First-principles data

SbF3 (P4/nmm) by r2SCAN+rVV10 => theoretical least direct gap 3.95 eV, theoretical band gap with spin-orbit coupling 3.58 eV; vs measured: SbF3 (Ama2): optical gap 4.3 eV (UV-vis-NIR absorption edge)
HfO8Se2 (P-3m1) by DFT-HSE06 => theoretical least direct gap 5.90 eV, theoretical band gap with spin-orbit coupling 5.89 eV, theoretical least direct gap with spin-orbit coupling 5.89 eV
Cs3O6PaSr2 (C2/m) by DFT-HSE06 => theoretical least direct gap 4.27 eV, theoretical band gap with spin-orbit coupling 3.97 eV, theoretical least direct gap with spin-orbit coupling 3.99 eV
Cs3O8TlV2 (P-3m1) by DFT-HSE06 => theoretical least direct gap 4.00 eV, theoretical band gap with spin-orbit coupling 3.98 eV, theoretical least direct gap with spin-orbit coupling 4.01 eV
cubic perovskite strontium metasilicate by DFT-HSE06 => theoretical least direct gap 5.42 eV, theoretical band gap with spin-orbit coupling 4.72 eV
C10H10CuN2O6P2 (P-1) by DFT-HSE06 => theoretical least direct gap 4.60 eV
CsTmMo2O8 (P-3m1) by DFT-HSE06 (remark: 4f levels left out) => theoretical least direct gap 5.56 eV
Br8MgSr3 (C222) by DFT-HSE06 => theoretical least direct gap 5.61 eV, theoretical band gap with spin-orbit coupling 5.57 eV
AlNi2O7Sr2Y (Ima2) by DFT-HSE06 => theoretical least direct gap 3.23 eV
LaRb3Sc2Se6 (C2/m) by DFT-HSE06 => theoretical least direct gap 3.04 eV, theoretical band gap with spin-orbit coupling 2.41 eV, theoretical least direct gap with spin-orbit coupling 3.00 eV
ThCl4 (thorium tetrachloride) (I41/amd) by DFT-HSE06 => theoretical least direct gap 5.39 eV, theoretical band gap with spin-orbit coupling 5.31 eV, theoretical least direct gap with spin-orbit coupling 5.40 eV
AsNa2O4Rb (I-42m) by DFT-HSE06 => theoretical least direct gap 5.55 eV, theoretical band gap with spin-orbit coupling 5.46 eV
AcHSe (P63/mmc) by DFT-HSE06 => theoretical least direct gap 3.29 eV, theoretical band gap with spin-orbit coupling 3.23 eV, theoretical least direct gap with spin-orbit coupling 3.26 eV
AuLa3Se7Sn (P63) by DFT-HSE06 => theoretical least direct gap 2.18 eV, theoretical band gap with spin-orbit coupling 2.08 eV, theoretical least direct gap with spin-orbit coupling 2.11 eV
C8H18F6O6P2S2 (R-3m) by DFT-HSE06 => theoretical least direct gap 6.85 eV, theoretical band gap with spin-orbit coupling 6.82 eV
Cs2Fe(SO4)2·2H2O (P-1) by r2SCAN+U => theoretical least direct gap 3.69 eV
Pd2P2O7 (palladium pyrophosphate) (C2/m) by DFT-r2SCAN => theoretical least direct gap 1.04 eV
Li9O16Si2V5 (P-1) by r2SCAN+U => theoretical least direct gap 1.34 eV
K2NaAg3(CN)6 (P-31m) by DFT-HSE06 => theoretical least direct gap 3.67 eV, theoretical band gap with spin-orbit coupling 3.63 eV
Pb2TeSe (R-3m) by DFT-HSE06 => theoretical least direct gap 0.94 eV, theoretical band gap with spin-orbit coupling 0.20 eV, theoretical least direct gap with spin-orbit coupling 0.22 eV; vs measured: PbSe0.5Te0.5 (alloy, Fm-3m): band gap 0.3 eV (300 K, optical gap)
AgF6Ru (F-43m) by DFT-r2SCAN => theoretical least direct gap 1.73 eV
NaNb2O4(AsO4) (P21/c) by DFT-HSE06 => theoretical least direct gap 4.47 eV, theoretical band gap with spin-orbit coupling 4.45 eV
Br6Cs5Na (C2/m) by DFT-HSE06 => theoretical least direct gap 5.36 eV, theoretical band gap with spin-orbit coupling 5.19 eV, theoretical least direct gap with spin-orbit coupling 5.19 eV
LiTlO2 (I41/amd) by GW (G0W0@r2SCAN) => theoretical least direct gap 2.41 eV, quasiparticle weight at valence top 0.73, quasiparticle weight at conduction bottom 0.77, theoretical band gap with spin-orbit coupling 1.27 eV, theoretical least direct gap with spin-orbit coupling 2.41 eV